DFT results

At the r2SCANh level, dolerophanite (copper oxysulfate) shows a V/N of 12 Å3/atom. When it is measured, the volume is 11.94 Å³/atom (diffraction).
According to vdW-DF3-opt2, Na6Si3OS8 in P2_1/c, no. 14 has a V/N of 22 Å3/atom.